Simulation summary

Task: estimate the PET-OMAD-S (machine-learned potential) result for GaAlAsSb (Pmm2) (-0.5% biaxial strain in the (001) plane).
Answer: orientation-averaged phonon thermal conductivity at 300 K 29.26 W/mK and mean phonon thermal conductivity κph at 300 K, excluding phonon-isotope scattering 29.69 W/mK

Task: estimate the PET-MAD-S 1.6 (machine-learned potential) result for MgIn2Se4 (I-4).
Answer: orientation-averaged phonon thermal conductivity at 300 K 4.878 W/mK, κL perpendicular to c at 300 K 4.422 W/mK, κph ∥ c at 300 K 5.790 W/mK and mean phonon thermal conductivity κph at 300 K, excluding phonon-isotope scattering 4.959 W/mK

Q: What does r²SCAN give for LuSc2InN4 (I4/mmm)?
A: The orientation-averaged phonon thermal conductivity at 300 K is 14.78 W/mK, the κL perpendicular to c at 300 K is 15.60 W/mK, the κph ∥ c at 300 K is 13.14 W/mK and the mean phonon thermal conductivity κph at 300 K, excluding phonon-isotope scattering is 14.79 W/mK.

Task: estimate the PET-OMat-S+D3(BJ) (machine-learned potential) result for ZnSiN2 (R-3m) (at 6 GPa).
Answer: orientation-averaged phonon thermal conductivity at 300 K 16.00 W/mK, κL perpendicular to c at 300 K 19.17 W/mK, κph ∥ c at 300 K 9.662 W/mK and mean phonon thermal conductivity κph at 300 K, excluding phonon-isotope scattering 16.57 W/mK

Task: estimate the PET-OMat-S+D3(BJ) (machine-learned potential) result for cubic zinc sulfide.
Answer: orientation-averaged phonon thermal conductivity at 300 K 42.58 W/mK and mean phonon thermal conductivity κph at 300 K, excluding phonon-isotope scattering 50.40 W/mK
As measured, it has a thermal conductivity of 27 W/(m K) (cubic, single crystal, undoped).

Task: estimate the PBEsol result for strontium peroxide (SrO2) (C2/c, #15) (remark: doubtful: two programs disagree under PBEsol).
Answer: orientation-averaged phonon thermal conductivity at 300 K 4.514 W/mK and mean phonon thermal conductivity κph at 300 K, excluding phonon-isotope scattering 4.522 W/mK

Task: estimate the PET-OMat-S (machine-learned potential) result for zinc-blende SrO (F-43m).
Answer: orientation-averaged phonon thermal conductivity at 300 K 27.04 W/mK and mean phonon thermal conductivity κph at 300 K, excluding phonon-isotope scattering 27.27 W/mK
In experiments on SrO (Fm-3m), the thermal conductivity is 10 W/(m K) (300 K).

Q: What does r²SCAN give for ZnIn2SnN4 (I-4, #82) (remark: doubtful)?
A: The orientation-averaged phonon thermal conductivity at 300 K is 46.06 W/mK, the κph ∥ c at 300 K is 42.49 W/mK and the mean phonon thermal conductivity κph at 300 K, excluding phonon-isotope scattering is 50.20 W/mK.

Q: What does PET-MAD-S 1.6 (machine-learned potential) give for ordered Mg0.75Cd0.25Te (P-43m, #215)?
A: The orientation-averaged phonon thermal conductivity at 300 K is 6.900 W/mK and the mean phonon thermal conductivity κph at 300 K, excluding phonon-isotope scattering is 7.102 W/mK.

Task: estimate the PET-MAD-S 1.6 (machine-learned potential) result for ordered Sn0.5Ge2.5N4 (F-43m, #216) ((001) in-plane biaxial strain of -0.8%).
Answer: orientation-averaged phonon thermal conductivity at 300 K 31.50 W/mK, κL perpendicular to c at 300 K 31.73 W/mK, κph ∥ c at 300 K 31.04 W/mK and mean phonon thermal conductivity κph at 300 K, excluding phonon-isotope scattering 33.22 W/mK

Task: estimate the r²SCAN result for InGaBi2 (P3m1) (remark: doubtful; metallic, and in good metals electrons carry most of the heat; the lattice part leaves out scattering by electrons, so may be too high).
Answer: orientation-averaged phonon thermal conductivity at 300 K 4.685 W/mK, κL perpendicular to c at 300 K 4.687 W/mK and mean phonon thermal conductivity κph at 300 K, excluding phonon-isotope scattering 4.698 W/mK

Task: estimate the r²SCAN result for beryllium oxide (BeO) (F-43m, #216) (external pressure of 4 GPa).
Answer: orientation-averaged phonon thermal conductivity at 300 K 460.8 W/mK and mean phonon thermal conductivity κph at 300 K, excluding phonon-isotope scattering 474.1 W/mK
In the lab, BeO (wurtzite, P63mc) at ambient pressure shows a thermal conductivity of 250 W/(m K) (ceramic).

Task: estimate the PET-OMat-S (machine-learned potential) result for cubic gallium antimonide ((001) in-plane biaxial strain of +1%).
Answer: orientation-averaged phonon thermal conductivity at 300 K 23.71 W/mK, κL perpendicular to c at 300 K 23.81 W/mK, κph ∥ c at 300 K 23.53 W/mK and mean phonon thermal conductivity κph at 300 K, excluding phonon-isotope scattering 24.19 W/mK
Experiment gives unstrained GaSb (cubic, F-43m) a thermal conductivity of 0.35 W/(cm K), or 35 W/(m K) (298 K). Experiment gives unstrained GaSb (zincblende, F-43m) a thermal conductivity of 33 W/(m K) (298 K).

Task: estimate the PET-OMat-S (machine-learned potential) result for CsLuSe2 (P-3m1, #164).
Answer: orientation-averaged phonon thermal conductivity at 300 K 1.964 W/mK, κL perpendicular to c at 300 K 2.346 W/mK, κph ∥ c at 300 K 1.201 W/mK and mean phonon thermal conductivity κph at 300 K, excluding phonon-isotope scattering 1.976 W/mK

Q: What does PET-MAD-S 1.6 (machine-learned potential) give for karrooite (MgTi2O5) (Cmcm)?
A: The orientation-averaged phonon thermal conductivity at 300 K is 7.788 W/mK and the mean phonon thermal conductivity κph at 300 K, excluding phonon-isotope scattering is 7.820 W/mK.

Q: What does PET-OMat-S (machine-learned potential) give for AlBN2 (R3m, #160)?
A: The orientation-averaged phonon thermal conductivity at 300 K is 32.37 W/mK, the κL perpendicular to c at 300 K is 33.95 W/mK and the mean phonon thermal conductivity κph at 300 K, excluding phonon-isotope scattering is 32.84 W/mK.